DFT results

Q: What does r2SCAN give for rubidium platinum arsenide (Rb₂PtAs₂) (space group Pnma, #62)?
A: The theoretical density is 4.95 g/cm^3, the ΔE vs. competing phases is 11 meV/atom and the cohesive energy is 3.19 eV atom⁻¹.

Task: estimate the PBE result for the Lu-Pt-In compound LuPtIn (space group P-62m, #189).
Answer: atomic volume 21.3 Å³ per atom

Task: estimate the PBE result for neodymium platinum antimonide (NdPtSb) (space group P6₃mc, #186) (remark: 4f levels left out).
Answer: calculated band gap E_g 0.00 eV

Task: estimate the rev-vdW-DF2 result for tetradymite-type Sb2Te2Se (space group R-3m).
Answer: theoretical density 6.21 g/cm^3, ΔE vs. competing phases -16 meV/atom and DOS at E_F 0.00 per eV per atom

Task: estimate the r²SCAN+rVV10 result for calcium neodymium magnesium antimonide (CaNdMg₄Sb₄) (space group P-3m1, #164).
Answer: theoretical density 4.56 g/cm^3, ΔE vs. competing phases 9 meV/atom and DOS at E_F 0.19 per eV per atom

Q: What does r²SCAN+rVV10 give for boron oxide (space group Cmcm, #63)?
A: The atomic volume is 9.5 Å³ per atom.
When B2O3 (P3121) is measured, the volume is 9.05 Å³/atom (diffraction).

Q: What does r²SCAN+rVV10 give for the Cs-Cd-Bi compound Cs₄CdBi₂ (space group P4₂/mnm, #136)?
A: The E_form is -0.46 eV atom⁻¹.

Task: estimate the PBE result for FeVO₃(TeO₃) (space group Pm, #6).
Answer: maximum local magnetic moment 3.46 Bohr magnetons, magnetization 0.00 T and energy gain of the FM state over the most stable alternative spin configuration -28 meV per magnetic atom

Q: What does HSE06 give for yttrium aluminum oxide (Y₃AlO₆) (space group Cmc2₁, #36)?
A: The calculated band gap E_g is 6.11 eV.

Q: What does PBE give for tristrontium dibismuthide (space group R-3c, #167)?
A: The E_form is -0.84 eV atom⁻¹.

Q: What does HSEsol give for K2Hg3Te4 (space group C222)?
A: The atomic volume is 34.2 Å³ per atom.

Task: estimate the r2SCAN result for magnesium rhenium technetium oxide (Mg₂ReTcO₆) (space group R3, #146).
Answer: E_form -2.12 eV atom⁻¹

Q: What does r²SCAN+rVV10 give for cesium gold lead germanide (Cs₃AuPb₂Ge₂) (space group Pmmn, #59)?
A: The rigidity modulus is 6.8 GPa and the modulus of elasticity is 18 GPa.

Q: What does the RPA on formation and cohesion (on PBEsol's orbitals) give for cobalt diphosphide (space group P2₁/c, #14) (remark: from ferromagnetic hcp Co)?
A: The energy of formation from the elements within the RPA is -0.52 eV atom⁻¹.

Q: What does PBE give for the Eu-Mg-Pd compound EuMg₂Pd (space group Cmcm, #63)?
A: The magnetic moment is 0.00 μB/atom.

Task: estimate the the Bethe-Salpeter equation (on r²SCAN's bands) result for hafnium titanium oxide (Hf₃TiO₈) (space group P-43m, #215).
Answer: BSE binding energy of the lowest singlet exciton 0.909 eV, first bright exciton energy above S_1 58 meV, total oscillator strength of the lowest bright exciton 0.56 per nm³, lowest bright exciton oscillator strength for optimally polarised light 0.6 per nm³ and singlet–triplet exchange splitting of the lowest exciton 81.9 meV